We ran r²SCAN on alpha-LaB3O6 and found that its energy of formation is -2.98 eV/atom. Measurements on CaS (Fm-3m) find a formation enthalpy of -482 kJ/mol (cubic). We ran r²SCAN on rock-salt CaS (Fm-3m) and found that its energy of formation is -2.46 eV/atom. When a random alloy of Ge0.867Pt0.133Te (R3m) is calculated with r2SCAN+rVV10, the energy of formation is -0.03 eV/atom. We ran r²SCAN on a random alloy of Ba2LaRu0.25Bi0.75O6 (P-1) and found that its energy of formation is -2.61 eV/atom. When YBi15O24 (Pm) is calculated with r²SCAN, the energy of formation is -1.42 eV/atom. When a random alloy of Pt0.762Hf0.238Se2 (P-3m1) is calculated with r2SCAN+rVV10, the energy of formation is -0.67 eV/atom. We ran r2SCAN+rVV10 on rhombohedral SrSn2P2 (R-3m) and found that its energy of formation is -0.62 eV/atom. When a randomly mixed alloy of Sr0.75Ba0.25Bi2Ta2O9 (I4/mmm) is calculated with r²SCAN (remark: The cell didn't keep the structure that is given, since the atoms of one kind of site moved 0.44 Å together, so its values are those of a distorted form), the energy of formation is -2.59 eV/atom. We ran r2SCAN+rVV10 on ScPSe2S2 (P-1) and found that its energy of formation is -0.97 eV/atom. When stannite Cu2HgGeTe4 (I-42m) is calculated with r2SCAN+rVV10, the energy of formation is -0.12 eV/atom. When a random alloy of Ti0.476Mg1.524Rh (I4/mmm) is calculated with r²SCAN, the energy of formation is -0.45 eV/atom. As measured, SrHfO3 (Pnma) has a formation enthalpy of -1784 kJ/mol (298 K, Kubaschewski's thermochemical tables). We ran r²SCAN on orthorhombic perovskite SrHfO3 (Pnma) and found that its energy of formation is -3.65 eV/atom. We ran r²SCAN on a randomly mixed alloy of LaIn0.125Sc0.875O3 (Pnma) and found that its energy of formation is -3.70 eV/atom. When a random alloy of Cu2Cd0.75Zn0.25GeS4 (Pmn21) is calculated with r²SCAN, the energy of formation is -0.53 eV/atom. We ran r²SCAN on tetragonal YbAu4 (I4/m) and found that its energy of formation is -0.55 eV/atom. When tetragonal Mg2CdZn2Te5 (I-4m2) is calculated with r2SCAN+rVV10, the energy of formation is -0.71 eV/atom.